DFT results

ordered In0.75Al0.125Ga0.125As0.75P0.25 (I4/mmm, #139) / r2SCAN / volume 21.4 Å³/atom
ordered In2Te0.5S0.5 (C2/m, #12) / PET-OMAD-S (machine-learned potential) / volume 26.6 Å³/atom
K2NiCl5 (I4mm, #107) / r2SCAN / volume 27.4 Å³/atom
Li4Sr2AsPH2 (Amm2, #38) / vdW-DF-cx / volume 16.8 Å³/atom
Fe2Pd2Ni5 (C2/m, #12) / PET-OMat-S (machine-learned potential) / volume 12.1 Å³/atom
CaZn (R-3m) / r2SCAN / volume 28.9 Å³/atom
MoReS4 (Pm, #6) / r2SCAN+D3(BJ)-ATM / volume 18.1 Å³/atom
TaNiSi (F-43m, #216) / r2SCAN / volume 14.9 Å³/atom
AgCuAl2Se4 (Amm2) / PBEsol / volume 22.6 Å³/atom
Sn2Se3 (R-3c) / PBEsol / volume 27.4 Å³/atom
Tl2ZnF4 (I4/mmm, #139) / r2SCAN+SOC / volume 16.7 Å³/atom
ordered NbTe0.25S1.75 (P3m1, #156) / r2SCAN+D3(BJ) / volume 20.4 Å³/atom
Sc3PdO (I4/mcm, #140) / SevenNet-l3i5 (machine-learned potential) / volume 16.7 Å³/atom
Ba2CaGeTe4 (P2/m) / MACE-MPA-0 (machine-learned potential) / volume 36.7 Å³/atom
CaMg3CuSe5 (Imm2, #44) / r2SCAN / volume 20.9 Å³/atom
HfIrCoAl (I-4m2) / SevenNet-0 (machine-learned potential) / volume 14.9 Å³/atom
Li3TaO4 (I-43m) / r2SCAN / volume 9.3 Å³/atom; vs experiment: Li3TaO4 (C2/c): volume 9.43 Å³/atom (293 K, diffraction)
ordered Mg0.5Zn0.5TiO3 (R3, #146) / rigid-ion Morse (force field) / volume 10.5 Å³/atom
PbSn2Se2Te (P3m1, #156) / r2SCAN / volume 29.9 Å³/atom
gamma-TaNO / MACE-MPA-0 (machine-learned potential) / volume 13.9 Å³/atom; vs experiment: volume 13.51 Å³/atom (diffraction)
HgS (Cm) / MACE-MPA-0+D3(BJ) (machine-learned potential) / volume 26.1 Å³/atom; vs experiment: HgS (F-43m): volume 25.05 Å³/atom (diffraction)
MgNiO3 (R-3) / TM / volume 9.4 Å³/atom
NaCu3ZrTeSeS2 (Cm, #8) / PBEsol / volume 21.6 Å³/atom
Pd3NiGe4 (Pm, #6) / PBEsol / volume 15.2 Å³/atom
ordered AgZnAl0.25Ga0.75Te3 (P1, #1) / HSE06 / volume 30.3 Å³/atom
Ta4ReMo2Ir (Pmmm, #47) / HSE06 / volume 16.3 Å³/atom
ordered Ga0.5Al0.5P (C2/m, #12) / PBEsol / volume 20.6 Å³/atom
In3AlSb4 (Amm2) / PET-OMAD-S (machine-learned potential) / volume 33.1 Å³/atom
TaZn3 (P-6m2, #187) / HSE06 / volume 16.0 Å³/atom
Hf2TiNi (P4/mmm) / r2SCAN / volume 17.5 Å³/atom
ZrRh3Ge2 (P63/mmc) / r2SCAN / volume 15.3 Å³/atom
wurtzite zinc sulfide (P63mc, #186) / PBEsol / volume 19.2 Å³/atom; vs experiment: volume 19.81 Å³/atom (diffraction)